Calculated properties

## Hg2K [#74]
PBEsol results
resistivity at 300 K of a square wire 8 nm wide: 58.2 μΩ cm

## B2ReS4 [#2]
HSE06 results
computed band gap: 1.98 eV

## O4SrW [#141], temperature: 300
Boltzmann equation in PET-MAD, on a structure that the potential relaxed and DFT didn't results
share of the lattice thermal conductivity that is tunnelling between modes at 300 K by the Boltzmann equation in a learned potential: 10.24 %
share of the heat-carrying phonons' scattering that is by four-phonon collisions at 300 K by the Boltzmann equation in a learned potential: 20.4 %
free path beyond which half of the heat is carried at 300 K by the Boltzmann equation in a learned potential: 12.1 nm
lattice thermal conductivity along a at 300 K by the Boltzmann equation in a learned potential: 2.14 W/(m K)
lattice thermal conductivity along b at 300 K by the Boltzmann equation in a learned potential: 2.14 W/(m K)
lattice thermal conductivity along c at 300 K by the Boltzmann equation in a learned potential: 3.15 W/(m K)
measured: O4SrW (I41/a): thermal conductivity 3.133 W/(m K) (in the basal plane, 303.15 K, laser flash diffusivity with DSC specific heat); O4SrW (scheelite, I41/a): thermal conductivity 2.948 W/(m K) (along c)

## Bi3Co2NbO9 [#14]
r²SCAN+U results
density: 8.53 g/cm³